First-principles data

W3In (P4/mmm) / r2SCAN meta-GGA / bulk modulus: 204 GPa
C8H20Cu2I2N4S4 (P-1, #2), at 2 GPa / HSE06+D3 / calculated smallest direct gap: 3.269 eV
Co6CdHg2Si3 (Cmmm) / DFT (PBEsol) / lowest optical phonon at the zone centre (negative if imaginary): 84.17 cm⁻¹
PbMg4P2As2 (P4/mmm, #123) / PET-OMat-S (machine-learned potential) / elastic constant C44: 4.09 GPa / Poisson's ratio (Hill average): 0.326
ordered Rb0.5Na2.5As (Immm, #71), +1% biaxial strain in the (010) plane / r2SCAN meta-GGA / calculated band gap: 0.22 eV
M'-type TaLuO4, +2% biaxial strain in the (100) plane / r2SCAN meta-GGA / calculated band gap: 4.61 eV
ordered CeCoSi0.5Ge0.5H (P4mm, #99) / RPA@r2SCAN (remark: doubtful: it includes the strain energy of another functional's geometry) / formation energy: -0.60 eV per atom
ordered Mg0.5Hg0.25Zn0.25Te (Cm, #8) / vdW-DF-cx / hole mass (harmonic mean over directions): 0.404 m_e
AlZn4Cu5 (P4/mmm, #123) / DFT (PBEsol) / volume: 12.4 Å³ per atom
Cu2GeSe3 (Cc, #9), +3.6% shear strain between [100] and [010] / vdW-DF2 / calculated band gap: 0.00 eV [lab value: unstrained Cu2GeSe3 (Cc): band gap 0.81 eV (300 K, optical absorption edge)]
Cr4SrSe8 (R-3m, #166), spins ferromagnetic / DFT (PBEsol) / formation energy: -0.68 eV per atom
ordered Y2HfAs2.5P0.5 (Cm, #8) / r2SCAN meta-GGA / volume: 22.4 Å³ per atom
Sn2CuSb3 (Cc, #9), at 1 GPa / PET-OMat-S (machine-learned potential) / volume: 32.0 Å³ per atom
SrPb4Te5 (R-3m, #166), -0.8% biaxial strain in the (0001) plane / DFT (PBEsol) / volume: 33.8 Å³ per atom
AlYO2S (P4mm, #99), -2.4% biaxial strain in the (001) plane / HSE06+BSE / reflectance at 589 nm: 14.89 % / refractive index at 589 nm: 2.257
Sr3C (Cmme, #67), at 2 GPa / r2SCAN meta-GGA / density of states within about 0.2 eV of the Fermi level: 0.976 states/eV per atom